With DFT (PBEsol), we obtain for YScAu2Sn2 [P3m1] a volume per atom of 22 Å³/atom.

Calculations on Ba2Cu2STeF2 [P4mm] with PET-MAD-S 1.6 (machine-learned potential) (remark: without LO-TO splitting) yield a highest Γ-point phonon frequency of 280 cm⁻¹.

With r2SCAN meta-GGA, we obtain for Ag2HfWO6 [Fm-3m] a volume per atom of 13 Å³/atom.

Calculations on Mn6NiBi2 [P-62m] ((10-10) biaxial strain, ε = -2%) with HSE03 yield a volume per atom of 20 Å³/atom.

With PET-MAD-S 1.6 (machine-learned potential), we obtain for AgCdAlTe3 [Cm] an arithmetic mean of the Voigt and Reuss shear moduli of 15.32 GPa, a modulus of elasticity (Hill average) of 41.10 GPa, an isotropic Poisson ratio (VRH) of 0.341, a longitudinal sound velocity vl (polycrystalline) of 3.426 km s⁻¹, an aggregate shear-wave velocity VS of 1.681 km s⁻¹ and a θD^el of 176.8 K.

Calculations on Y2GaAl4Si [Amm2] ((001) biaxial strain, ε = -1.5%) with DFT (PBEsol) (remark: doubtful) yield an energy relative to the unstrained structure of 2.087 meV atom⁻¹.

Calculations on SnGe2SiO8 [Cmmm] with DFT (PBEsol) yield an E_f of -1.9 eV/atom.

Calculations on Ba2SnGeO6 [P4/mmm] ((001) biaxial strain, ε = -1.2%) with DFT (PBEsol) yield a strain component in the direction normal to (001) of 0.801 %.

Calculations on CaPtSb2 [P4/nmm] (on the lattice of CaNiSb2) with rMS-RPBEl yield a DOS within ~0.2 eV of EF of 0.461 states/eV per atom.

Calculations on C16H10HgN4S4 [C2] ((001) biaxial strain, ε = -1.6%) with r2SCAN+D3(BJ) yield an energy relative to the unstrained structure of 0.514 meV atom⁻¹ and a ⟨σ∥⟩ (tension positive) of -0.447 GPa.

With r2SCAN meta-GGA, we obtain for Co2Si [P63/mmc] a volume per atom of 10 Å³/atom. Experiment gives Co2Si (Pnma) a volume of 10.89 Å³/atom (diffraction).

With HSE06 hybrid DFT, we obtain for Y2SnTe4 [Cm] (at p = 1 GPa) a theoretical min. direct gap of 1.159 eV and a hole eff. mass (directional harmonic avg.) of 0.691 m_0.

Calculations on Ni2CoAgIn2 [Amm2] with BEEF-vdW yield a DOS within ~0.2 eV of EF of 0.795 states/eV per atom, a near-EF spin polarization of -37.23 % and a largest local magnetic moment (spin contribution) of 1.799 μ_B.

With SevenNet-l3i5 (machine-learned potential), we obtain for IrCu8 [I4/mmm] a lowest ω_opt(Γ) (< 0 if imaginary) of 111.9 cm⁻¹.

Calculations on AgCuS6 [C2/m] with BEEF-vdW yield a DOS within ~0.2 eV of EF of 0.349 states/eV per atom.

With HSE06@PBE, we obtain for CsO3Cl [R3m] a theoretical min. direct gap of 6.869 eV.

With r2SCAN meta-GGA, we obtain for CdAl2B6 [P6/mmm] a ρ of 4.552 g/cm3, an average nearest-neighbor distance ⟨dNN⟩ of 1.959 angstrom, a lattice parameter along the a axis of 5.330 angstrom, a unit-cell edge length c of 3.429 angstrom and an avg. NN distance at the Cd site (12 neighbors) of 2.495 angstrom.

Calculations on α-ThSi2-type LaSi2 [I41/amd] with TM yield an E_f of -0.8 eV/atom. Measurements on it find a formation enthalpy of -183 kJ/mol (298 K).

With DFT-LDA, we obtain for VTe2 [R3m] (at p = 1.5 GPa) (remark: doubtful: differences from other cells or methods may come from unequal k-meshes, smearings or other settings) a net spin moment of 0.2 μB/atom.

Calculations on VTiNbS6 [Cm] with DFT-LDA (remark: doubtful: the smearing may have much effect on the result) yield a net spin moment of 0.1 μB/atom.

Calculations on TiNiAl6 [C2/m] (ordering with C2/m symmetry, 83% of pairs unlike) with MACE-MPA-0 (machine-learned potential) yield a volume per atom of 15 Å³/atom.

Calculations on Hf3Pt [Pm-3n] with HSE06 hybrid DFT yield an E_f of -0.5 eV/atom.

With SCC-DFTB+LJ (tight binding), we obtain for C22H12S2 [P21] (at p = 2 GPa) (remark: doubtful) an electron band mass of 7.41 m_0.

Calculations on MoPt2Se3Te3 [P3m1] with HSE06 hybrid DFT (remark: doubtful: it includes the strain energy of another functional's geometry) yield an E_f of -0.3 eV/atom.